Calculated properties

[r2SCAN meta-GGA] monoclinic CaZnP(1 1 0) surface (C2/m), d_slab = 3.7 Å: ⟨dNN⟩ = 2.525 angstrom, slab thickness between the outermost nuclei = 2.877 angstrom, shortest nearest-neighbor distance = 2.363 angstrom
[HSE06 hybrid DFT] rhombohedral Mg3HgTeSe3 (R3m): volumetric mass density = 4.620 g/cm³, ⟨dNN⟩ = 2.624 angstrom, lattice parameter a = 8.668 angstrom, unit-cell parameter c = 10.57 angstrom, mean interatomic distance between tellurium and its 4 nearest neighbouring atoms = 2.755 angstrom, mean interatomic distance between selenium and its 4 nearest neighbouring atoms = 2.619 angstrom
[optB88-vdW] Y6MnSn2 (P-62m), (10-10) surface, 14.0 Å film: electronic density of states near the Fermi level (within about 0.2 eV) = 0.920 states/eV per atom, DOS spin polarization near EF = -31.99 %, max. atomic spin moment ms = 2.793 μ_B
[DFT (PBEsol)] trigonal Fe2Co3Ga(10-10) surface (P-3m1), d_slab = 3.4 Å: work function Φ = 4.4 eV
[DFT-LDA] tetragonal Ta2Ru(1 1 0) surface (P4/mmm), d_slab = 9.0 Å (remark: doubtful: it includes the strain energy of another functional's geometry): specific surface energy = 2.7 J/m²
[r2SCAN meta-GGA] Ag2AlF5 (Immm): formation enthalpy = -2.5 eV atom⁻¹
[PET-OMat-S (machine-learned potential)] monoclinic LaAgSeTe (P21/c): G_VRH = 19.24 GPa, E_VRH = 50.82 GPa, νH = 0.320
[HSE06 hybrid DFT] tetragonal Sc5Co4Pd(1 1 0) surface (P4/mmm), d_slab = 4.3 Å: computed bandgap = 0.0 eV
[WC] tetragonal LaVO4 (lanthanum vanadate) (I41/a), (0 0 1)-oriented surface, d_slab = 8.9 Å (remark: doubtful: it includes the strain energy of another functional's geometry): specific surface energy = 0.7 J/m²
[optB88-vdW] orthorhombic IrGe4(0 0 1) surface (Ccce), d_slab = 11.4 Å: work function Φ = 4.5 eV
[HSE06 hybrid DFT] MgZn2-type Na2Ba, neutral sodium vacancy (site 1 of 2), 36-atom supercell, Ba-rich conditions (remark: doubtful: it includes the strain energy of another functional's geometry): formation energy = 0.6 eV
[HSE06 hybrid DFT] monoclinic Zn3Ta2O8 (C2/c), substitutional bromine impurity at the oxygen site (site 3 of 4), site fraction 1/16 (remark: doubtful: a missing or small moment may come from starting with too little spin, or none): computed largest Eg near the Fermi energy = 4.750 eV, computed energy gap between occupied and unoccupied states = 0.000 eV; vs experiment: undoped Zn3Ta2O8 (C2/c): band gap 4.5 eV (powder, UV-Vis diffuse reflectance)
[DFT (PBEsol)] K2CdGeSe4, (100) film, ~8 Å thick, indexed on the ordered crystal's axes, outermost Se replaced by S: valence band maximum below the vacuum level = 5.6 eV
[r2SCAN+D4] monoclinic GaAl5P5As (Pm), substitutional tellurium impurity at the phosphorus site (site 1 of 5), site fraction 1/10 (remark: doubtful: it includes the strain energy of another functional's geometry): substitution energy = 1.7 eV
[r2SCAN+D4] monoclinic Cd5STe4 (Cm), neutral cadmium vacancy (site 3 of 5), simulation box of 30 atoms (remark: doubtful): total spin moment per cell = 0.500 μ_B, max. atomic spin moment ms = 0.080 μ_B
[DFT (PBEsol)] cubic Co3Ga (Fm-3m), substitutional iridium impurity at the cobalt site (next to 8 Co), site fraction 1/24 (remark: doubtful): total spin moment per cell = 31.86 μ_B
[HSE03] rhombohedral Mg5Bi(10-10) surface (R32), d_slab = 8.0 Å: computed bandgap = 0.0 eV
[DFT (PBEsol)] YFeF6, sheet: valence band maximum below the vacuum level = 7.9 eV
[r2SCAN meta-GGA] tetragonal TiNiCo2Al10 (I4/mmm): electronic density of states near the Fermi level (within about 0.4 eV) = 0.384 states/eV per atom
[r2SCAN meta-GGA] trigonal TiAl (titanium aluminide) (P3m1), substitutional tantalum impurity at the titanium site (site 1 of 5), site fraction 1/20: substitution energy = 0.3 eV
[DFT (PBEsol)] rhombohedral Cr2GaC (chromium gallium carbide) (R-3m), neutral chromium vacancy, simulation box of 28 atoms: mean outward relaxation of the nearest neighbours around the defect = -0.050 angstrom, displacement d_max of the most displaced host atom = 0.085 angstrom
[HSE06 hybrid DFT] hexagonal LaTa6Sn6 (P6/mmm), neutral tin vacancy (site 1 of 3), 26-atom cell, μi = μi(pure element) (remark: doubtful: it includes the strain energy of another functional's geometry): formation energy = 4.5 eV
[HISS] tetragonal CrRh8(1 1 0) surface (I4/mmm), d_slab = 11.3 Å (remark: doubtful: it includes the strain energy of another functional's geometry): specific surface energy = 2.6 J/m²
[HSE06 hybrid DFT] hexagonal Ti6Si2C (P-62m) (remark: doubtful: it includes the strain energy of another functional's geometry): mixing enthalpy with respect to P-62m Ti2Si and P-62m Ti2C = -81.16 meV/atom
[MACE-MPA-0 (machine-learned potential)] orthorhombic Pt5Zn2Al (Pbam), substitutional palladium impurity at the platinum site (next to 1 Al, 7 Pt and 4 Zn), site fraction 1/20: substitution energy = -0.1 eV
[optB88-vdW] tetragonal Ca4MgAg (P4/mmm), substitutional indium impurity at the magnesium site, with 25% indium: electronic density of states near the Fermi level (within about 0.4 eV) = 0.868 states/eV per atom
[MGGAC] tetragonal CaPtGeSi2(1 0 0) surface (I4mm), d_slab = 12.8 Å: electronic density of states near the Fermi level (within about 0.2 eV) = 0.310 states/eV per atom
[r2SCAN+D3(BJ)-ATM] monoclinic Rb2Cd2SSe2(1 1 0) surface (C2/m), d_slab = 4.1 Å: computed bandgap = 2.5 eV
[HSE06 hybrid DFT] tetragonal InAl6P7 (I-4m2), substitutional carbon impurity at the phosphorus site (site 1 of 4), site fraction 1/14: computed largest Eg near the Fermi energy = 1.911 eV, computed energy gap between occupied and unoccupied states = 0.000 eV
[r2SCAN meta-GGA] La7Ir2Te2 (Imm2): lattice parameter a = 4.123 angstrom, unit-cell edge length b = 16.72 angstrom, unit-cell parameter c = 10.04 angstrom
[HSE06 hybrid DFT] tetragonal HfTa4Nb5(1 0 1) surface (P4/mmm), d_slab = 12.9 Å: electronic density of states near the Fermi level (within about 0.2 eV) = 0.898 states/eV per atom
[HSE06 hybrid DFT] tetragonal Au4Cu3 (I4/mmm), neutral copper vacancy (13-fold site), simulation box of 35 atoms: electronic density of states near the Fermi level (within about 0.4 eV) = 0.241 states/eV per atom